According to r2SCAN meta-GGA, ReB3 (R-3m) has a formation enthalpy of -0.12 eV atom⁻¹.

According to HSEsol, Cs5AsS4F2 (Cm) has a total magnetic moment per atom of 0.00 Bohr magnetons per atom.

At the HSEsol level, Li2Sn3Br8 (P-1) shows a theoretical direct band gap of 3.48 eV and a crystallographic density D_x of 4.27 g/cm³.

At the r2SCAN meta-GGA level, Y3ScO6 (Ia-3) shows a self-trapping energy E_ST of a hole of 0.49 eV and a single-particle level of the hole polaron measured from the VBM of 1.47 eV.

At the optB86b-vdW level, GeS (P31c) shows a formation enthalpy of -0.30 eV atom⁻¹. When GeS (orthorhombic, Pnma) is measured, the formation enthalpy is -69 kJ/mol.

At the r2SCAN meta-GGA level, Hf5Rh2In4 (Pbam) shows a volume of 20.1 Å^3/atom. In the lab, it shows a volume of 19.88 Å³/atom (diffraction).

At the a fit to the RPA's screening (on r2SCAN's bands) level, CuAl2PN4 (I-42m) shows an inverse screening length of 1.44 Å⁻¹.

At the r2SCAN+rVV10 level, an ilmenite-type LiAsO3(0001) slab (atoms: as cut, against: InP) shows a semi-local DFT ionization potential (IP) of 5.40 eV and a semilocal electron affinity χ = E_vac − E_C of 0.80 eV.

According to r2SCAN meta-GGA, the (10-10) surface of Ca6IrGa2 (P-62m) has a γ_surf of 0.65 J/m².

At the r2SCAN meta-GGA level, the (112) surface of Hf2Os4SnSi (P4/mmm) shows a γ_surf of 2.23 J/m².

At the HSEsol level, AgCd4Sc(BF4)4F12 (P-1) shows a volume of 14.3 Å^3/atom.

At the r2SCAN meta-GGA level, TaW3N6 (Pmn21) shows an ω_p,min over all directions of 0.28 eV, an intraband plasma frequency maximised over crystal directions of 3.67 eV, a plasma frequency for light polarized along a of 3.67 eV, a b-axis plasma frequency of 0.29 eV, a c-axis plasma frequency of 0.28 eV and an rms electron velocity at the Fermi level of 6.06 10⁵ m/s.

According to HSE06 hybrid DFT, Na5InTe3 (Pnma) has a theoretical electronic band gap of 2.27 eV.

At the r2SCAN meta-GGA level, the (001) surface of Co3NiPt5 (C2) shows an electron work function of 5.20 eV.

At the r2SCAN0 level, Ba16AuZr3O24 (P-1) shows a theoretical electronic band gap of 3.27 eV.

At the r2SCAN+U level, pyrochlore Lu2V2O7 shows a compression modulus of 219 GPa.

According to r2SCAN meta-GGA, La3O4I (P4/mmm) has a total magnetic moment per atom of 0.00 Bohr magnetons per atom.

At the HSE06 hybrid DFT level, Sr3PbSe4 (Pm-3m) shows a theoretical direct band gap of 1.79 eV.

According to r2SCAN+rVV10, CsHf3ZrN5 (R3m) has a compression modulus of 173 GPa.

At the r2SCAN meta-GGA level, LaZr2N3 (P63/mmc) shows a total magnetic moment per atom of 0.00 Bohr magnetons per atom.

According to r2SCAN+rVV10, HgSb2 (P-3m1) has a formation enthalpy of 0.04 eV atom⁻¹.

At the r2SCAN+D4 level, Bi2CdO4 (C2/m) shows a total magnetic moment per atom of 0.00 Bohr magnetons per atom.

According to HSE06 hybrid DFT, LaZr3N5 (Cmcm) (carriers: electrons) has a smallest principal electron effective mass (HSE06) of 0.32 m0, a HSE06 electron effective mass along the heaviest direction of 0.73 m0, an assured electron DOS mass m_de calculated with the HSE06 hybrid functional of 0.48 m0, a HSE06 Fermi surface complexity factor for electrons of 1, an assured electron Fermi-surface complexity factor N_v*K* at the HSE06 level of 1 and a minimum vertical separation between the two lowest conduction bands near the CBM (HSE06) of 0.39 eV.

At the the study of doping limits (r2SCAN, against HSE06's band edges) level, LiGeS2 (P-1) shows an n-type doping limit below the conduction band minimum of 1.08 eV.

At the r2SCAN meta-GGA level, CoNiSi2 (R3) shows a total magnetic moment per atom of 0.00 Bohr magnetons per atom.

According to r2SCAN meta-GGA, Sc2AgZn (P4/mmm) has a compression modulus of 85 GPa.

According to the study of doping limits (r2SCAN+rVV10, against HSE06's band edges), GeSe (Pmmn) has a p-type pinning energy relative to the VBM of -0.60 eV.

According to HSE06 hybrid DFT, Pr3Tb3Al2Br6 (Fmmm) (remark: 4f levels left out) has a theoretical electronic band gap of 0.00 eV.

At the r2SCAN+rVV10 level, Li2ZnGeTe4 (I-42m) shows a formation enthalpy of -0.56 eV atom⁻¹.

At the r2SCAN+rVV10 level, a neutral La monovacancy (V_{La}) in La4YAu2Bi (I4/mcm) shows a total magnetic moment difference (cell with one vacancy minus perfect cell) of -1.38 μB.

According to r2SCAN meta-GGA, NaRhS2 (P-3m1) has a shear modulus μ of 41 GPa and an elastic modulus of 105 GPa.

At the r2SCAN+rVV10 level, Ca2SeS (R-3m) shows a volume of 24.3 Å^3/atom.